1. ordered NbWS3.5Se0.5 (space group P3m1): LDA computed band gap 0.00 eV
2. WSbF (space group P-6m2): LAK (remark: doubtful: it includes the strain energy of another functional's geometry) energy of formation -0.15 eV/atom
3. BiSb5Se3Te6, sheet, -1.5% uniaxial strain along a shortest lattice vector: PBEsol lattice constant a 4.112 Å, lattice constant b 21.81 Å, mean distance to the nearest neighbour 2.965 Å, height between the outermost atoms 7.150 Å, shortest distance from Se to its first shell of neighbours 2.979 Å, longest distance from Se to its first shell of neighbours 3.037 Å
4. AuCuIn8 (space group C222): PBE lattice constant a 6.463 Å, lattice constant b 11.92 Å, lattice constant c 6.471 Å, density 7.856 g/cm³, mean distance to the nearest neighbour 2.795 Å
5. NbSiC2 (space group P6_3mc): PBEsol density 4.962 g/cm³, mean distance to the nearest neighbour 1.953 Å, lattice constant a 3.183 Å, lattice constant c 11.06 Å, mean distance from the Nb site to its 4 nearest neighbours 2.071 Å
6. Cs6CoZnCl10 (space group I-42m): SCAN net moment 0.17 μB/atom
7. Mo2S3Te (space group P3m1), +4.5% uniaxial strain along [0001], other dimensions held: LDA computed band gap 0.00 eV
8. ordered Ba0.5Sr0.5TiO3 (space group R3m), -0.75% equibiaxial strain in (0001): PET-OMAD-S (machine-learned potential) volume 12.1 Å³/atom
9. La2ScAlO6 (space group P-6m2): AM05 hole mass (harmonic mean over directions) 2.304 m_e
10. Y2BiNbO7 (space group Imma): MACE-MPA-0 (machine-learned potential) volume 14.3 Å³/atom
11. NbWS2Se2, 2D form, in-plane εxx = εyy = +1.5%: LDA (remark: doubtful) work function 6.06 eV
12. BaCaTiO4 (space group I4mm), +1.6% equibiaxial strain in (100), other strain components zero: rigid-ion Morse (force field) energy relative to the unstrained cell 4.763 meV/atom, mean in-plane stress, positive in tension 3.085 GPa
13. Mn5Pd (space group P-3m1), lattice parameters set to Co5Pd values: PBEsol (remark: doubtful) density of states within about 0.4 eV of the Fermi level 1.372 states/eV per atom
14. Nb2SSe2Te (space group P3m1), P3m1 order with 27% unlike pairs: r²SCAN+D3(BJ) density 6.159 g/cm³, mean distance to the nearest neighbour 2.587 Å, lattice constant a 3.482 Å, lattice constant c 25.85 Å
15. ScHF2 (space group P4/mmm): HSEsol computed band gap 4.70 eV
16. Si2GeC (space group P-4m2), +1.6% [110] uniaxial strain: PBE density of states within about 0.2 eV of the Fermi level 0.181 states/eV per atom, mean Fermi velocity 4.686 10⁵ m/s, energy relative to the unstrained cell 1.779 meV/atom, uniaxial stress, positive in tension 2.271 GPa
17. AgCuCoSn (space group F-43m): PBEsol volume 14.7 Å³/atom
18. anhydrite (CaSO4) (space group Cmcm): PBEsol (remark: doubtful) hole mass (harmonic mean over directions) 3.580 m_e
19. CsSnI2Br (space group P4/mmm), +1.6% biaxial strain in the (001) plane: LDA (remark: without LO-TO splitting) top optical phonon 75 cm-1
20. cubic perovskite BaRuO3 (space group Pm-3m): r2SCAN density of states within about 0.2 eV of the Fermi level 0.244 states/eV per atom, spin polarisation near the Fermi level -50.40 %, largest spin moment on one atom 1.623 μB
21. HfZrN2 (space group P-6m2), +1.6% uniaxial strain along [1-100]: PBE density of states within about 0.2 eV of the Fermi level 0.255 states/eV per atom
22. B2 AlRu (space group Pm-3m), -3% [111] uniaxial strain: SevenNet-l3i5 (machine-learned potential) lowest optical phonon at the zone centre (negative if imaginary) 217.3 cm⁻¹
23. ordered W0.75Mo0.25Se1.5Te0.5 (space group Pmm2), -2% [001] uniaxial strain: PBE+D3(BJ) longest distance from W to its first shell of neighbours 2.705 Å, mean transverse strain 0.369 %
24. NiAuSn2 (space group P-3m1): PBE density of states within about 0.2 eV of the Fermi level 0.473 states/eV per atom, mean Fermi velocity 7.125 10⁵ m/s
25. BeHgZnTe3 (space group Cm): HSE06@PBE computed band gap 1.71 eV
26. ordered HfSn0.5Ge0.5O4 (space group P2/m): SevenNet-0 (machine-learned potential) energy of formation -2.59 eV/atom
27. diamond cubic Si (space group Fd-3m): GFN1-xTB (tight binding) volume 22.0 Å³/atom; vs measured: volume = 20.02 Å³/atom (diffraction)
28. ordered In0.375Ga0.625N (space group P3m1): PET-MAD-S 1.6 (machine-learned potential) energy of formation -0.39 eV/atom
29. EuCaTi2O6 (space group P4/mmm): PBEsol (remark: doubtful) density of states within about 0.2 eV of the Fermi level 0.593 states/eV per atom, spin polarisation near the Fermi level 71.09 %
30. hcp Mg (space group P6_3/mmc), -0.8% equibiaxial strain in (11-20): vdW-DF-cx (remark: without LO-TO splitting) top optical phonon 261 cm-1; vs measured: unstrained Mg (hcp, P63/mmc): highest zone-centre phonon = 7.23 THz (290 K, Γ3+ mode, from force-constant fit to measured phonon data)
31. InBi (space group P4/nmm), uniaxial strain ∥ [001]: +2.4%, transverse dimensions constant: PBE+D3(BJ) (remark: doubtful: the pseudopotential, basis or grid may have caused an error; without LO-TO splitting) top optical phonon 123 cm-1
32. ordered Ge1.5Si1.5N4 (space group Pm), -3% [001] uniaxial strain: PBEsol volume 11.2 Å³/atom